With LDA, we obtain for lead mercury zinc telluride (PbHg2ZnTe4) (R3m) an average volume per atom of 34.6 Å³/atom.

With r2SCAN+D3(BJ), we obtain for Si6H14O5 (C2) (pressure: 3 GPa) an average volume per atom of 10.0 Å³/atom.

With PBEsol, we obtain for YPo (P63/mmc) an average volume per atom of 30.6 Å³/atom. When YPo (Fm-3m) is measured, the volume is 30.53 Å³/atom (diffraction).

Calculations on Ba4Cu2S5O (C2/m) with PBEsol yield an average volume per atom of 24.1 Å³/atom.

With PET-OMAD-S+D3(BJ) (machine-learned potential), we obtain for S (Pnnm) an average volume per atom of 22.5 Å³/atom. Measurements on S (Pnnm) find a volume of 26.05 Å³/atom (diffraction).

With PBEsol, we obtain for intermetallic ScHf2Ru9 (R-3m) an average volume per atom of 15.7 Å³/atom.

With PBEsol, we obtain for KSrSiO3F (P-6m2) an average volume per atom of 18.1 Å³/atom.

Calculations on La8Pt2Se2TeS3 (C2/m) with PBEsol yield an average volume per atom of 26.8 Å³/atom.

With vdW-DF2, we obtain for intermetallic Mn5Ru (Amm2) an average volume per atom of 12.0 Å³/atom.

Calculations on intermetallic Cr5Ir (P4/mmm) (-3% biaxial strain parallel to (100)) with PBEsol yield an average volume per atom of 11.3 Å³/atom.

With rVV10, we obtain for C2H2N2S (Pnma) an average volume per atom of 13.9 Å³/atom.

With r2SCAN, we obtain for intermetallic Nb5Pd (Cmmm) an average volume per atom of 17.4 Å³/atom.

With r2SCAN, we obtain for titanium cadmium carbide (Ti4CdC3) (P6_3/mmc) an average volume per atom of 12.6 Å³/atom.

Calculations on intermetallic Mg3Y2Co2 (C2/m) (+4.5% biaxial strain parallel to (010)) with MACE-MPA-0 (machine-learned potential) yield an average volume per atom of 21.6 Å³/atom.

With HSE06, we obtain for intermetallic Ti5Co6Cu (Immm) (+1.5% [001] uniaxial strain) an average volume per atom of 12.4 Å³/atom.

Calculations on ordered InAs0.375Sb0.625 (C222) (-2.4% [100] uniaxial strain) with r2SCAN yield an average volume per atom of 25.6 Å³/atom.

Calculations on Cu2ZnGeS4 (Aem2) with PET-OMat-S (machine-learned potential) yield an average volume per atom of 19.1 Å³/atom.

Calculations on intermetallic Ru3CoNiAl5 (P4mm) with r2SCAN yield an average volume per atom of 12.6 Å³/atom.

Calculations on intermetallic WAl5 (R32) (+1% biaxial strain parallel to (10-10)) with OFR2 yield an average volume per atom of 15.2 Å³/atom.

Calculations on niobium silver germanide (NbAgGe2) (P4/nmm) with HSE03 yield an average volume per atom of 16.7 Å³/atom.

With LDA, we obtain for Hf4BC3 (Pm-3m) (+2.4% [111] uniaxial strain) an average volume per atom of 12.4 Å³/atom.

With SOGGA11, we obtain for Y2WMoSi2C (Cm) (+2% uniaxial strain along [001]) an average volume per atom of 18.2 Å³/atom.

Calculations on intermetallic Ta5Mn4Co (P4/mmm) with PBEsol yield an average volume per atom of 13.9 Å³/atom.

Calculations on Cu5Co3Ni6 (Cm) with PET-OMat-S (machine-learned potential) yield an average volume per atom of 11.2 Å³/atom.

Calculations on lead tin magnesium telluride (PbSnMgTe3) (Imm2) (+2% biaxial strain parallel to (100)) with PBEsol yield an average volume per atom of 31.1 Å³/atom.

Calculations on tetragonal LiYO2 (I4_1/amd) with MACE-MPA-0 (machine-learned potential) yield an average volume per atom of 13.0 Å³/atom. In experiments on LiYO2 (P21/c), the volume is 12.87 Å³/atom (diffraction).

Calculations on Sm4SbSe3 (I4/mmm) (-3% biaxial strain parallel to (001)) with PET-OMat-S (machine-learned potential) yield an average volume per atom of 25.8 Å³/atom.

Calculations on tantalum titanium silicide (TaTiSi4) (P2/c) (-0.75% biaxial strain parallel to (100)) with HSE06 yield an average volume per atom of 14.0 Å³/atom.

With r2SCAN, we obtain for technetium silver fluoride (TcAgF6) (R-3) (remark: doubtful: two programs disagree under PBEsol) an average volume per atom of 14.2 Å³/atom.

With MACE-MPA-0 (machine-learned potential), we obtain for manganese cobalt aluminum germanide (Mn3Co3Al5Ge) (Cmm2) an average volume per atom of 12.3 Å³/atom.

Calculations on intermetallic Ir2Al3 (P6_3/mmc) (pressure: 6 GPa) with PET-OMAD-S (machine-learned potential) yield an average volume per atom of 15.8 Å³/atom.

With PBEsol, we obtain for indium oxide (In6O) (R-3m) an average volume per atom of 30.4 Å³/atom.